Computed values

Within PBE+U, Mg3Ni2O6 [R-3c] is found to have a maximum site-projected spin moment of 1.750 Bohr magnetons.
Within GGA-PBEsol, NiCO3 [R-3c] (+1% uniaxial strain along [11-20]) is found to have a maximum site-projected spin moment of 1.511 Bohr magnetons, a strain energy of 0.568 meV per atom and a σ (uniaxial, tension positive) of 2.315 GPa. Experiment gives NiCO3 (R-3c) an ordered moment of 1.9 μB (for Ni, at 4.5 K, by neutron diffraction, on a powder).
MgAg2CrF7 [Imma] was studied in r²SCAN, where its maximum site-projected spin moment equals 2.880 Bohr magnetons.
Within PBE+U, Eu3Ni4Ga4 [I-43m] is found to have a maximum site-projected spin moment of 6.730 Bohr magnetons.
Within PBEsol+U, lithium hexafluoromanganate(IV) [P-31c] (under uniaxial strain of +3% in the [0001] direction) is found to have a maximum site-projected spin moment of 2.858 Bohr magnetons.
Within GGA-PBE, Fe2Pd7Cu19 [P4mm] is found to have a maximum site-projected spin moment of 2.890 Bohr magnetons.
Within PBE+U, Na5Mn6O12 [P1] is found to have a maximum site-projected spin moment of 3.880 Bohr magnetons.
Within r²SCAN, K2NiO2 [I4/mmm] is found to have a maximum site-projected spin moment of 1.301 Bohr magnetons.